Crystal	Symmetry	Case	Functional	Remark	Result	experiment
gadolinium oxyselenide (Gd2O2Se)	I4/mmm, tetragonal	(101) surface, 10.9 Å film	PBEsol	-	average nearest-neighbor distance ⟨dNN⟩ 2.346 Å; extent of the slab's atomic coordinates along the surface normal 9.666 Å; min. internuclear distance 2.108 Å	-
Hg2STe(11-20) surface	R3m, rhombohedral	6.5 Å film	LDA	-	electron affinity χ 4.60 eV	-
Mg3Zn3SSe5	Cm, monoclinic	-	r2SCAN	doubtful: it includes the strain energy of another functional's geometry	enthalpy of formation -1.15 eV per atom	-
CoNiGe2 (cobalt nickel germanide)	Pmn21, orthorhombic	(100) surface, 5.1 Å film	PBE	-	average nearest-neighbor distance ⟨dNN⟩ 2.323 Å; extent of the slab's atomic coordinates along the surface normal 3.339 Å; min. internuclear distance 2.304 Å	-
AlGa3As4	Cm	(010) surface, 4.0 Å film	LDA	-	specific surface energy 0.66 J m⁻²	-
arsenic trisulfide (As2S3)	-	neutral S vacancy (site 2 of 2) in a sheet, 30-atom cell	PBEsol	-	valence band maximum below the vacuum level 5.80 eV	-
Co2Ir7Ag2Cu	Pm	-	PBE	-	electronic density of states near the Fermi level (within about 0.4 eV) 1.019 states/eV per atom; near-EF spin polarization -0.46 %; maximum atom-resolved spin moment 1.539 μB	-
Hf3Ni2Si3 (hafnium nickel silicide)	Cmcm, orthorhombic	-	PBEsol	-	volume per atom 14.9 Å³/atom	volume = 15.35 Å³/atom (diffraction)
molybdenum diselenide (MoSe2)	P21/m, monoclinic	two-dimensional structure, 1 layer	r2SCAN+D3(BJ)	-	workfunction 5.33 eV	MoSe2 (phase not stated): work function = 4.3 eV (n-type, exfoliated monolayer on graphene/SiC, Kelvin probe microscopy)
ZnBi2SnO6 (zinc bismuth tin oxide)	R3, rhombohedral	substitutional As on the Bi site (site 2 of 2), 1 in 8	optB88-vdW	doubtful: it includes the strain energy of another functional's geometry	substitutional energy 1.15 eV	-
1T-platinum diselenide	-	neutral Pt vacancy, 27-atom cell, Pt-rich	PBEsol	-	formation energy E_f 2.16 eV	-
β-silicon carbide	-	neutral C vacancy, 32-atom cell, Si-rich	PBEsol	doubtful: the cell isn't fully relaxed	formation energy E_f 4.15 eV	-
Y2AlInN4	Pmm2	-	WC	-	volume per atom 12.5 Å³/atom	-
Pt2GeSi	Pmma	neutral Si-on-Pt antisite (next to 2 Ge and 4 Si), 32-atom cell	PBEsol	-	average outward relaxation of the first-neighbor shell around the defect -0.013 Å; max. displacement of host atoms 0.184 Å	-
titanium orthosilicate (TiSiO4)	F-43m, cubic	substitutional Al on the Si site, 1 in 4	r2SCAN	doubtful: it includes the strain energy of another functional's geometry	substitutional energy 2.60 eV	-
TaVSb2O10	Cm, monoclinic	-	LDA+U	doubtful	electron band mass 0.61 m_e	-